DFT results

CaFe4Sb12 skutterudite was studied in PBE0, where its volume equals 23.2 Å³ per atom.

B1 NaI was studied in HSEsol, where its volume equals 32.8 Å³ per atom. Experimentally, it has a volume of 33.90 Å³/atom (diffraction).

Within r2SCAN0, C15 YbAl2 is found to have a formation energy of -0.41 eV per atom.

Eu3 Fe5 O12 (Ia-3d) was studied in PBE+D3, where its spin moment of Eu equals 6.12 μB and its spin moment of Fe equals 3.23 μB.

Cd1 Cl2 (R-3m) was studied in optB86b-vdW, where its formation energy equals -1.28 eV per atom. In experiments on it, the formation enthalpy is -391.5 kJ/mol (C19, 298.15 K).

hcp Ho was studied in PBEsol, where its bulk modulus equals 44 GPa. Experimentally, it has a bulk modulus of 39.67 GPa (hcp).

Cs2In2(Te4O10)(TeO3)2 (P-1) was studied in optB88-vdW, where its formation energy equals -1.43 eV per atom.

O4 V1 Y1 (I41/amd) was studied in PBEsol, where its highest phonon at Γ with LO-TO splitting equals 952 cm⁻¹.

wolframite-type MgWO4 (P2/c) was studied in r2SCAN0, where its static dielectric constant equals 12.7. Experiment gives it a static permittivity of 18 (298 K, eps11 component, 5-500 kHz).

N5 Ta3 (Cmcm) (on the r2SCAN structure) was studied in G₀W₀@PBE, where its theoretical band gap equals 2.05 eV.

Cl1 O3 Pb1 V1 (Pnma) was studied in B3LYP, where its volume equals 19.1 Å³ per atom.

rutile ZnF2 (P42/mnm) was studied in r²SCAN, where its elastic constant C44 equals 36.7 GPa and its elastic constant C66 equals 86.4 GPa. In experiments on it, the C44 is 39.5 GPa and the C66 is 80.7 GPa.

Br1 Fe1 O5 Te2 (P21/c) was studied in B3LYP, where its theoretical band gap equals 2.88 eV.

InTe (Fm-3m) was studied in vdW-DF3-opt2 (remark: without LO-TO splitting), where its highest zone-center phonon equals 86 cm⁻¹.

Within optB86b-vdW, zircon-type HoVO4 is found to have a lattice constant a of 7.107 Å and a lattice constant c of 6.262 Å. Experimentally, it has a = 7.122, c = 6.289 Å (tetragonal zircon type, 300 K, powder XRD).

Within PBE, Cl4 Te1 (C2/c) (remark: it relaxed far from the starting structure) is found to have a formation energy of -0.66 eV per atom. As measured, it has a formation enthalpy of -77.2 kcal/mol (298 K).

Within LDA, D022 TaPd3 is found to have a volume of 14.6 Å³ per atom. In the lab, TaPd3 (I4/mmm) shows a volume of 15.01 Å³/atom (diffraction).

Within MS2, orthorhombic perovskite NaMnF3 is found to have a lattice constant a of 5.745 Å, a lattice constant b of 7.966 Å and a lattice constant c of 5.509 Å. In the lab, it shows a = 5.747, b = 8.004, c = 5.548 Å (diffraction, on the paper's own axes).

Within r2SCAN+D4, ferroelectric SrBi2Nb2O9 is found to have a highest phonon at Γ with LO-TO splitting of 892 cm⁻¹.

orthorhombic PbCl2 (on the r2SCAN+rVV10 structure) was studied in HSE06, where its theoretical band gap equals 4.81 eV. Measurements on it find a band gap of 4.86 eV (probably a direct gap, at an unstated temperature, from optical spectra, on microcrystals embedded in NaCl).

Cs1 N1 O3 (P31) was studied in HSE06, where its lattice constant a equals 11.075 Å and its lattice constant c equals 7.841 Å. In the lab, it shows a = 10.95, c = 7.716 Å (II (trigonal), 298 K).

Within PBE0, Ba1 Nd2 O10 Ti3 (P21/m) (remark: it relaxed far from the starting structure) is found to have a static dielectric constant of 102.0. In the lab, Ba1 Nd2 O10 Ti3 (phase not stated) shows a static permittivity of 60 (ceramic, at 4.2 GHz).

Within r2SCAN+rVV10, FeSi-type CoSi is found to have a spin moment of Co of 0.00 μB.

Within G₀W₀@r2SCAN, defect chalcopyrite ZnIn2Te4 (on the r2SCAN+rVV10 structure) is found to have a theoretical least direct gap of 1.94 eV. Experiment gives ZnIn2Te4 (I-4) a smallest direct gap of 1.87 eV (reflectivity).